Computed values

InBiO4 (P2/c) | PET-OMAD-S (machine-learned potential) | V/N: 13.1 Å³ per atom
O2 Se1 (C2/c, #15) | PBEsol+D3(BJ) | V/N: 14.6 Å³ per atom; vs experiment: O2 Se1 (P42/mbc): volume 14.58 Å³/atom (139 K, diffraction)
ordered K0.5Na0.5AgC2N2 (P2/m, #10), at 2 gigapascals | PET-OMat-S (machine-learned potential) | V/N: 18.3 Å³ per atom
NbCu2Al (P4mm) | r2SCAN | V/N: 13.9 Å³ per atom
As4 Se3 (R-3m, #166), at 1.5 gigapascals | vdW-DF3-opt1 | V/N: 21.7 Å³ per atom
ordered WSe0.5STe0.5 (Cm, #8) | r²SCAN+rVV10 | V/N: 20.7 Å³ per atom
Ag2 Hg1 S2 Se2 Sn1 (Fmm2, #42) | PBEsol | V/N: 25.6 Å³ per atom
HfAg2 (P4/nmm) | LDA | V/N: 17.5 Å³ per atom
In2 Ni1 Pd1 (Fm-3m, #225) | LDA | V/N: 15.6 Å³ per atom
Ag1 O3 Ta1 (R-3c, #167) | HSE06 | V/N: 12.2 Å³ per atom; vs experiment: Ag1 O3 Ta1 (R3c): volume 12.10 Å³/atom (diffraction)
Nb1 Ru2 Ta2 W1 (Cmmm, #65), at 5 gigapascals | r²SCAN+SOC | V/N: 15.8 Å³ per atom
Au1 Ge1 Li1 S2 Se2 Sr1 (P1, #1) | AM05 | V/N: 23.8 Å³ per atom
YAgO2 (P63/mmc), at 8 GPa | LDA | V/N: 14.7 Å³ per atom
Mg1 Ni2 Sn1 (Fm-3m, #225) | r²SCAN-L | V/N: 14.4 Å³ per atom; vs experiment: volume 14.17 Å³/atom (diffraction)
Ba1 Ga2 O4 (P6322, #182) | LDA | V/N: 15.2 Å³ per atom
Al8 Cu1 Pt3 (Pm-3m, #221) | PBEsol | V/N: 16.8 Å³ per atom
Hf1 Pd2 Sr1 (P4/mmm, #123) | OFR2 | V/N: 21.2 Å³ per atom
ordered Hg0.25Zn0.75Se0.25Te0.75 (R3m, #160), at 1 gigapascals | r²SCANh | V/N: 28.0 Å³ per atom
Cd1 O5 Ti2 (Cmcm, #63) | HSEsol | V/N: 14.2 Å³ per atom
Cu2 Li1 S2 Se2 V1 (P2, #3) | PBEsol | V/N: 21.8 Å³ per atom
As1 In6 P2 Sb3 (C2/m, #12) | r2SCAN | V/N: 24.8 Å³ per atom
Br2 Sr1 (P42/mnm, #136) | optPBE-vdW | V/N: 39.8 Å³ per atom; vs experiment: Br2 Sr1 (P4/n): volume 32.08 Å³/atom (diffraction)
HfPtO4 (I41md) | HSE06 | V/N: 11.7 Å³ per atom
C1 N2 O2 Y2 (P-3m1, #164), under biaxial strain of +1.5% in the (0001) plane | r2SCAN | V/N: 14.2 Å³ per atom